At the LDA level, Rb₂CaCl₂I₂ (I4/mmm, tetragonal) ((001) plane strained biaxially by +1%) shows a volume of 36 Å³ per atom.

According to PBEsol, Nb3In (Pm-3n) has a volume of 18 Å³ per atom. When it is measured, the volume is 18.64 Å³/atom (diffraction).

At the SevenNet-0 (machine-learned potential) level, KNCO (R3m, rhombohedral) shows a volume of 21 Å³ per atom.

At the r2SCAN level, CoNiZn₂ (P4/mmm, tetragonal) shows a volume of 11 Å³ per atom.

According to PBEsol, ordered Sc₀.₂Al₀.₈N (I4̄m2, tetragonal) (uniaxially strained by -2.25% along [100]) has a volume of 11 Å³ per atom.

According to LDA, ordered HgSe₀.₈Te₀.₂ (R3m, rhombohedral) has a volume of 29 Å³ per atom.

At the HSE12s level, Cd2Hg3S3Se2 (Imm2) (-2.4% biaxial strain in the (001) plane) shows a volume of 27 Å³ per atom.

At the r2SCAN+SOC level, BaSrLa₂Zn₄Si₄ (C2/m, monoclinic) shows a volume of 24 Å³ per atom.

At the MACE-MPA-0 (machine-learned potential) level, HfZrTi₂As₂ (I4mm, tetragonal) (at p = 5 GPa) shows a volume of 17 Å³ per atom.

According to HSE06, MgMnPt₂ (Pmmm, orthorhombic) (uniaxially strained by +2.25% along [110]) has a volume of 16 Å³ per atom.

At the r2SCAN+D3(BJ)-ATM level, ordered Rb₀.₆Na₀.₄I (Immm, orthorhombic) shows a volume of 41 Å³ per atom.

According to rVV10, SnBrI3 (P21) (at 4 GPa) has a volume of 35 Å³ per atom.

At the MACE-MPA-0+D3(BJ) (machine-learned potential) level, InGa4As2Sb3 (Imm2) shows a volume of 27 Å³ per atom.

According to LDA, Cd₂Hg₂ZnSe₅ (Cm, monoclinic) has a volume of 27 Å³ per atom.

According to r2SCAN, beryllia (BeO) (P6₃/m, hexagonal) (at p = 6 GPa) has a volume of 8 Å³ per atom. Measurements on BeO (P63mc) at ambient pressure find a volume of 6.90 Å³/atom (diffraction).

According to Stillinger-Weber (force field), cadmium(II) sulfide (CdS) (P4₂/mnm, tetragonal) has a volume of 27 Å³ per atom. Measurements on CdS (F-43m) find a volume of 24.81 Å³/atom (diffraction).

According to HSE06, ordered Sn₀.₅Ge₀.₂₅Si₀.₂₅ (P3m1, trigonal) has a volume of 28 Å³ per atom.

According to r2SCAN+rVV10, K₂CoF₂Br₂ (C2/m, monoclinic) has a volume of 22 Å³ per atom.

At the EAM (force field) level, WPd₃ (Fmmm, orthorhombic) shows a volume of 16 Å³ per atom.

At the PBEsol level, HgSnAsSb (I212121) (remark: doubtful: two programs disagree under PBEsol) shows a volume of 31 Å³ per atom.

At the vdW-DF-C09 level, Hf₃ZrN (Pm3̄m, cubic) shows a volume of 18 Å³ per atom.

At the PET-OMAD-S (machine-learned potential) level, CuIn3Sb2Te2 (P-4m2) (-3% uniaxial strain along [100]) shows a volume of 32 Å³ per atom.

According to r2SCAN+D4, Na₂LaBiS₄ (P2/m, monoclinic) (uniaxially strained by +1.5% along [100]) has a volume of 25 Å³ per atom.

At the PET-OMAD-S (machine-learned potential) level, Mg3BN3 (P4/mmm) (at 10 GPa) shows a volume of 10 Å³ per atom. In experiments on Mg3BN3 (P63/mmc) at ambient pressure, the volume is 12.46 Å³/atom (diffraction).

According to PBEsol, MgCu₄Zn₂Ga (P4/mmm, tetragonal) has a volume of 13 Å³ per atom.

According to PBEsol, La₂Y₄SnSiC₂ (I4/mmm, tetragonal) has a volume of 24 Å³ per atom.

At the PET-OMat-S (machine-learned potential) level, Ni2Ge (P-62m) shows a volume of 12 Å³ per atom.

At the PBEsol level, MgSc₃O (Pmmm, orthorhombic) shows a volume of 18 Å³ per atom.

According to HSE06, CaLaZnSbO₆ (Cm, monoclinic) has a volume of 13 Å³ per atom.

At the HSE06 level, GeNb₂GaSb₂ (P4̄m2, tetragonal) shows a volume of 19 Å³ per atom.

At the SOGGA level, Rh2CdAu3Zn6 (I4mm) shows a volume of 15 Å³ per atom.

According to PET-OMat-S (machine-learned potential), silver gallium diselenide (AgGaSe₂) (P4̄m2, tetragonal) (uniaxially strained by +1.6% along [110]) has a volume of 26 Å³ per atom. When unstrained AgGaSe2 (I-42d) is measured, the volume is 24.26 Å³/atom (diffraction).